Simulation summary

HSE06@PBE predicts that rock-salt barium telluride has a computed minimum direct energy gap of 2.692 eV.

PBEsol gives Fe2CoPt (Pmmm) a ΔHf of -0.06 eV/atom.

Experiment gives MgZnO2 (alloy, P63mc) a band gap of 4.5 eV (film). r²SCAN+rVV10 predicts that MgZnO2 (P3m1) has a computed band-gap energy of 2.15 eV.

HSE06@PBE predicts that CdZnTeSe (R3m) (+3.6% shear strain between [1-100] and [0001]) has a computed minimum direct energy gap of 1.526 eV.